Calculated properties

GGA-PBEsol predicts that TaCr$_{2}$S$_{6}$ (C2/m, No. 12) has a theoretical bandgap of 0.00 eV. r2SCAN+SOC gives Sc$_{2}$MoN$_{4}$ (Fddd, No. 70) a theoretical bandgap of 0.84 eV. HSE gives Sr$_{3}$Ca$_{3}$Pt$_{3}$Ag$_{2}$Au (C2, No. 5) (biaxially strained by -1.2% in the (100) plane) a theoretical bandgap of 0.00 eV. HSE gives LaLuSeS (Cm) a theoretical bandgap of 0.00 eV. HSE03 predicts that Ti$_{3}$Cu$_{2}$ (I4/mmm, No. 139) has a theoretical bandgap of 0.00 eV. HSE gives CaMg2Pt2 (I4/mmm) a theoretical bandgap of 0.00 eV. PBEsol+SOC gives Cu$_{3}$VS$_{3}$Se (R3m, No. 160) a theoretical bandgap of 0.92 eV. DFT-LDA gives NbVW (P3m1) a theoretical bandgap of 0.00 eV. HSE12s predicts that AlB2-type ScB2 (P6/mmm) has a theoretical bandgap of 0.00 eV. In experiments on it, the band gap is 0 eV (a metal, no gap). HSE predicts that Li2MgTiSe4 (P2/m) has a theoretical bandgap of 0.69 eV. DFT-LDA gives ordered CuIn$_{0.5}$Al$_{0.5}$S$_{2}$ (I-42m, No. 121) a theoretical bandgap of 0.39 eV. HSE predicts that ordered K$_{0.5}$Rb$_{0.5}$AgO$_{2}$ (Amm2, No. 38) (under 10 GPa pressure) has a theoretical bandgap of 2.19 eV. HSE gives Co$_{2}$AlSi (Fm-3m, No. 225) (biaxially strained by +1.6% in the (110) plane) a theoretical bandgap of 0.00 eV. OFR2 gives AgAl$_{4}$ (R-3m, No. 166) (uniaxially strained by +2% along [11-20]) a theoretical bandgap of 0.00 eV. DD-RSH-CAM predicts that Li$_{2}$LaScTe$_{4}$ (P2/m, No. 10) has a theoretical bandgap of 1.65 eV. HLE16 gives NaTlCdSe$_{2}$ (C2/m, No. 12) (with the lattice vectors of NaTlCdTe$_{2}$) a theoretical bandgap of 2.15 eV. HSE predicts that Mg$_{6}$SnPbNF (F-43m, No. 216) has a theoretical bandgap of 0.00 eV. HSE06+D3(BJ) predicts that GaTe (R3m, No. 160) has a theoretical bandgap of 0.98 eV. In experiments on GaTe (C2/m), the band gap is 1.69 eV (298 K). r2SCAN+SOC gives Au2InScSe3S (P1) a theoretical bandgap of 1.18 eV. vdW-DF-C09 predicts that La$_{2}$AuAl$_{7}$ (P4mm, No. 99) has a theoretical bandgap of 0.00 eV. HSE gives Lu$_{2}$NBi (P4/nmm, No. 129) a theoretical bandgap of 0.00 eV. PBEsol+U predicts that MgLu2IrO6 (R-3) (on the lattice of MgLu2CoO6) has a theoretical bandgap of 0.00 eV. r2SCAN+D4 predicts that Bi$_{4}$O$_{7}$ (P-1, No. 2) has a theoretical bandgap of 1.52 eV. In experiments on it, the band gap is 1.82 eV (powder, UV-vis diffuse reflectance). AM05 gives Ti$_{3}$Zn$_{2}$Si (P4/mmm, No. 123) a theoretical bandgap of 0.00 eV.